According to HSEsol, a two-dimensional crystal of MgBrAt (C2/m) (1 layer) has an E$_{vac}$ − E$_{CBM}$ of 2.47 eV.

According to HISS, a sheet of TaOI2 (C2/m) (2 layers) has an E$_{vac}$ − E$_{CBM}$ of 3.74 eV.

At the mBEEF level, the neutral V$_{\mathrm{Te}}$ defect in a sheet of AlGeTe$_3$ (40-atom cell) shows an E$_{vac}$ − E$_{CBM}$ of 4.23 eV.

At the r²SCAN level, the Sn$_{\mathrm{Pb}}$ defect in a sheet of PbI$_2$ (1 in 12) shows an E$_{vac}$ − E$_{CBM}$ of 3.76 eV.

At the HISS+SOC level, the (11$\bar{2}$0) face of Cd$_4$ZnS$_4$Te (R3m) (6.2 Å film) shows an E$_{vac}$ − E$_{CBM}$ of 3.57 eV.

According to HSE06, the (010) face of CsLiCd$_3$O$_4$ (Cm) (5.6 Å film) has an E$_{vac}$ − E$_{CBM}$ of 3.02 eV.

At the HISS level, the (001) face of MnTiF$_6$ (Fm$\bar{3}$m) (7.9 Å film) shows an E$_{vac}$ − E$_{CBM}$ of 4.41 eV.

According to HSE06, the (100) face of LiCdPSe$_4$ (I$\bar{4}$) (6.2 Å film) has an E$_{vac}$ − E$_{CBM}$ of 3.48 eV.

At the rSCAN level, the (100) face of Hg$_3$SeTe$_2$ (I$\bar{4}$m2) (4.5 Å film) shows an E$_{vac}$ − E$_{CBM}$ of 4.03 eV.

At the N12-SX level, the (100) face of Cd$_2$SSe (Pmmn) (7.8 Å film) (remark: doubtful: this k-mesh is coarse for a metal) shows an E$_{vac}$ − E$_{CBM}$ of 4.48 eV.

According to TASK, a two-dimensional crystal of MoTe$_2$ (P$\bar{6}$m2) (3 layers) has an E$_{vac}$ − E$_{CBM}$ of 3.65 eV. Measurements on MoTe2 (P63/mmc) find an electron affinity of 4.14 eV (film, 5.6 nm, UPS valence edge combined with the Tauc gap).

At the MGGAC level, the (010) face of LiMgInO$_3$ (Imm2) (8.6 Å film) shows an E$_{vac}$ − E$_{CBM}$ of 2.58 eV.

According to GGA-PBEsol, the (100) face of RbSrSb (P4/nmm) (5.6 Å film) has an E$_{vac}$ − E$_{CBM}$ of 1.68 eV.

At the v2-sregTM level, the (010) face of AcLaS$_4$ (Cm) (10.3 Å film) shows an E$_{vac}$ − E$_{CBM}$ of 2.75 eV.

According to r²SCAN, a two-dimensional crystal of TaWReS$_6$ (Cm) (1 layer) has an E$_{vac}$ − E$_{CBM}$ of 4.50 eV.

At the r²SCAN level, the (001) face of CsAuSe$_3$ (C2/c) (10.6 Å film) shows an E$_{vac}$ − E$_{CBM}$ of 3.36 eV.